ZnGa₂GeN₄ (Pmm2, orthorhombic) by PET-OMat-S (machine-learned potential) -> mean phonon thermal conductivity κph at a temperature of 300 K 47.67 W m-1 K-1, κl,avg (300 K, no isotope scattering) 51.35 W m-1 K-1
rock-salt BaTe (Fm3̄m, cubic) by GGA-PBEsol -> mean phonon thermal conductivity κph at a temperature of 300 K 7.969 W m-1 K-1, κl,avg (300 K, no isotope scattering) 8.187 W m-1 K-1
marcasite-type FeSe2 (Pnnm) by PET-OMAD-S (machine-learned potential) -> mean phonon thermal conductivity κph at a temperature of 300 K 26.17 W m-1 K-1, κl,avg (300 K, no isotope scattering) 30.41 W m-1 K-1; vs observed: thermal conductivity = 7.96 W/(m K) (polycrystal, 99.7% dense, 300 K, less the electrons' part, laser flash)
Cu2GaAlO4 (P-3m1), at 8 GPa by PET-OMAD-S (machine-learned potential) -> mean phonon thermal conductivity κph at a temperature of 300 K 29.75 W m-1 K-1, κph(300 K) perpendicular to the c axis 31.51 W m-1 K-1, κL,c(300 K) 26.22 W m-1 K-1, κl,avg (300 K, no isotope scattering) 30.20 W m-1 K-1
ordered Sc₀.₅In₀.₅N (Pmmn, orthorhombic), -2% uniaxial strain along [001] by PET-OMAD-S (machine-learned potential) -> mean phonon thermal conductivity κph at a temperature of 300 K 11.47 W m-1 K-1, κl,avg (300 K, no isotope scattering) 11.48 W m-1 K-1
RbLi₂Sb (R3̄m, rhombohedral) by GGA-PBEsol (remark: doubtful) -> mean phonon thermal conductivity κph at a temperature of 300 K 1.359 W m-1 K-1, κL,c(300 K) 0.493 W m-1 K-1
CuHg₂AlTe₄ (I4̄, tetragonal) by r2SCAN meta-GGA (remark: doubtful) -> mean phonon thermal conductivity κph at a temperature of 300 K 1.322 W m-1 K-1, κL,c(300 K) 1.312 W m-1 K-1, κl,avg (300 K, no isotope scattering) 1.325 W m-1 K-1
CuAsTe (Pnma, orthorhombic) by PET-OMat-S (machine-learned potential) (remark: metallic, and in good metals electrons carry most of the heat; the lattice part leaves out scattering by electrons, so may be too high) -> mean phonon thermal conductivity κph at a temperature of 300 K 5.250 W m-1 K-1, κl,avg (300 K, no isotope scattering) 5.317 W m-1 K-1
rock-salt BaS (Fm3̄m, cubic) by r2SCAN meta-GGA -> mean phonon thermal conductivity κph at a temperature of 300 K 8.089 W m-1 K-1, κl,avg (300 K, no isotope scattering) 8.132 W m-1 K-1
ordered Ge₀.₅Si₀.₅O₂ (Cmmm, orthorhombic), at 9 GPa by PET-OMat-S (machine-learned potential) -> mean phonon thermal conductivity κph at a temperature of 300 K 54.37 W m-1 K-1, κl,avg (300 K, no isotope scattering) 57.30 W m-1 K-1
wurtzite CdS by PET-OMat-S (machine-learned potential) -> mean phonon thermal conductivity κph at a temperature of 300 K 15.02 W m-1 K-1, κph(300 K) perpendicular to the c axis 14.46 W m-1 K-1, κL,c(300 K) 16.14 W m-1 K-1, κl,avg (300 K, no isotope scattering) 15.70 W m-1 K-1; vs observed: thermal conductivity = 20 W/(m K) (300 K, approximate), thermal conductivity = 14 W/(m K) (greenockite, in the basal plane), thermal conductivity = 16 W/(m K) (greenockite, along c)
Si (Ia3̄, cubic) by PET-OMat-S (machine-learned potential) (remark: metallic, and in good metals electrons carry most of the heat; the lattice part leaves out scattering by electrons, so may be too high) -> mean phonon thermal conductivity κph at a temperature of 300 K 27.34 W m-1 K-1, κl,avg (300 K, no isotope scattering) 28.03 W m-1 K-1; vs observed: thermal conductivity = 20 W/(m K) (polycrystal, 300 K, measured total)
Al₂B₄N₃P₃ (C222, orthorhombic), +1.5% uniaxial strain along [100] by PET-OMat-S (machine-learned potential) -> mean phonon thermal conductivity κph at a temperature of 300 K 24.24 W m-1 K-1, κl,avg (300 K, no isotope scattering) 24.47 W m-1 K-1
hexagonal BN by r²SCAN+rVV10 (remark: doubtful: two programs disagree under rev-vdW-DF2) -> mean phonon thermal conductivity κph at a temperature of 300 K 231.8 W m-1 K-1, κph(300 K) perpendicular to the c axis 344.0 W m-1 K-1, κL,c(300 K) 7.484 W m-1 K-1, κl,avg (300 K, no isotope scattering) 291.2 W m-1 K-1; vs observed: thermal conductivity = 0.19 W/(cm K) (hexagonal, ceramic, 323 K, hot-pressed, parallel to pressing direction), thermal conductivity = 585 W/(m K) (hexagonal, in the basal plane, bulk, boron-10 isotopically enriched), thermal conductivity = 4.8 W/(m K) (along c, 295 K, time-domain thermoreflectance)
ordered Mg₀.₂₅Cd₀.₂₅Zn₀.₅O (Amm2, orthorhombic) by r2SCAN meta-GGA (remark: doubtful: two programs disagree under PBEsol) -> mean phonon thermal conductivity κph at a temperature of 300 K 8.901 W m-1 K-1, κl,avg (300 K, no isotope scattering) 9.206 W m-1 K-1
PbHfO₃ (R3̄, rhombohedral) by r2SCAN meta-GGA (remark: doubtful) -> mean phonon thermal conductivity κph at a temperature of 300 K 6.808 W m-1 K-1, κph(300 K) perpendicular to the c axis 9.719 W m-1 K-1, κl,avg (300 K, no isotope scattering) 6.819 W m-1 K-1
NaTaSe₂ (P6̄m2, hexagonal) by r2SCAN meta-GGA -> mean phonon thermal conductivity κph at a temperature of 300 K 6.814 W m-1 K-1, κph(300 K) perpendicular to the c axis 8.768 W m-1 K-1, κL,c(300 K) 2.908 W m-1 K-1, κl,avg (300 K, no isotope scattering) 6.935 W m-1 K-1
ordered Mg₀.₇₅Zn₀.₂₅O (Pmmm, orthorhombic) by PET-MAD-S 1.6 (machine-learned potential) -> mean phonon thermal conductivity κph at a temperature of 300 K 17.35 W m-1 K-1, κl,avg (300 K, no isotope scattering) 17.96 W m-1 K-1
LiO (P6̄2m, hexagonal), at 3 GPa by r2SCAN meta-GGA -> mean phonon thermal conductivity κph at a temperature of 300 K 10.59 W m-1 K-1, κph(300 K) perpendicular to the c axis 9.864 W m-1 K-1, κL,c(300 K) 12.05 W m-1 K-1, κl,avg (300 K, no isotope scattering) 10.66 W m-1 K-1
ordered Ga₀.₅Al₀.₅P (P4̄m2, tetragonal), +1% biaxial strain in the (001) plane by PET-OMAD-S (machine-learned potential) -> mean phonon thermal conductivity κph at a temperature of 300 K 41.72 W m-1 K-1, κph(300 K) perpendicular to the c axis 44.78 W m-1 K-1, κL,c(300 K) 35.59 W m-1 K-1, κl,avg (300 K, no isotope scattering) 42.62 W m-1 K-1
3C-SiC by PET-OMAD-S+D3(BJ) (machine-learned potential) -> mean phonon thermal conductivity κph at a temperature of 300 K 563.6 W m-1 K-1, κl,avg (300 K, no isotope scattering) 662.3 W m-1 K-1; vs observed: thermal conductivity = 5 W/(cm K) (β (cubic, 3C))
MgGeN₂ (R3̄m, rhombohedral), -0.5% uniaxial strain along [11-20] by PET-OMAD-S (machine-learned potential) -> mean phonon thermal conductivity κph at a temperature of 300 K 20.83 W m-1 K-1, κph(300 K) perpendicular to the c axis 22.87 W m-1 K-1, κL,c(300 K) 16.75 W m-1 K-1, κl,avg (300 K, no isotope scattering) 22.12 W m-1 K-1
zinc-blende ZnSe by PET-OMat-S (machine-learned potential) -> mean phonon thermal conductivity κph at a temperature of 300 K 15.58 W m-1 K-1, κl,avg (300 K, no isotope scattering) 16.41 W m-1 K-1; vs observed: thermal conductivity = 0.19 W/(cm K), or 19 W/(m K) (300 K, lattice part)
BaMg₂N₂ (P3̄m1, trigonal) by PET-OMat-S+D3(BJ) (machine-learned potential) -> mean phonon thermal conductivity κph at a temperature of 300 K 5.415 W m-1 K-1, κph(300 K) perpendicular to the c axis 6.389 W m-1 K-1, κL,c(300 K) 3.467 W m-1 K-1, κl,avg (300 K, no isotope scattering) 5.476 W m-1 K-1
Mg4Zn3O7 (I4/mmm), -3% biaxial strain in the (001) plane by PET-OMat-S (machine-learned potential) -> mean phonon thermal conductivity κph at a temperature of 300 K 8.421 W m-1 K-1, κph(300 K) perpendicular to the c axis 10.70 W m-1 K-1, κl,avg (300 K, no isotope scattering) 8.692 W m-1 K-1
GeSi₂ (I4₁/amd, tetragonal), at 1.5 GPa by PET-MAD-S 1.6 (machine-learned potential) -> mean phonon thermal conductivity κph at a temperature of 300 K 68.08 W m-1 K-1, κph(300 K) perpendicular to the c axis 78.47 W m-1 K-1, κL,c(300 K) 47.29 W m-1 K-1, κl,avg (300 K, no isotope scattering) 79.25 W m-1 K-1
NaCuS (P6̄m2, hexagonal) by GGA-PBEsol (remark: doubtful: two programs disagree under PBEsol) -> mean phonon thermal conductivity κph at a temperature of 300 K 3.104 W m-1 K-1, κph(300 K) perpendicular to the c axis 3.951 W m-1 K-1
scheelite-type CaMoO4 (I41/a) by r2SCAN meta-GGA -> mean phonon thermal conductivity κph at a temperature of 300 K 3.417 W m-1 K-1, κph(300 K) perpendicular to the c axis 3.515 W m-1 K-1, κL,c(300 K) 3.222 W m-1 K-1, κl,avg (300 K, no isotope scattering) 3.453 W m-1 K-1; vs observed: thermal conductivity = 0.04 W/(cm K), or 4 W/(m K) (scheelite, single crystal), thermal conductivity = 3.95 W/(m K) (in the basal plane, 295 K, quoted from Flournoy and Brixner 1965), thermal conductivity = 3.82 W/(m K) (along c, 295 K, quoted from Flournoy and Brixner 1965)
CdAsP (I2₁2₁2₁, orthorhombic) by GGA-PBEsol -> mean phonon thermal conductivity κph at a temperature of 300 K 4.016 W m-1 K-1, κl,avg (300 K, no isotope scattering) 4.051 W m-1 K-1
KS (P-6m2) by PET-OMAD-S (machine-learned potential) -> mean phonon thermal conductivity κph at a temperature of 300 K 0.890 W m-1 K-1, κph(300 K) perpendicular to the c axis 0.995 W m-1 K-1, κL,c(300 K) 0.679 W m-1 K-1, κl,avg (300 K, no isotope scattering) 0.891 W m-1 K-1
LaO2 (C2/m) by PET-OMat-S (machine-learned potential) -> mean phonon thermal conductivity κph at a temperature of 300 K 6.439 W m-1 K-1, κl,avg (300 K, no isotope scattering) 6.441 W m-1 K-1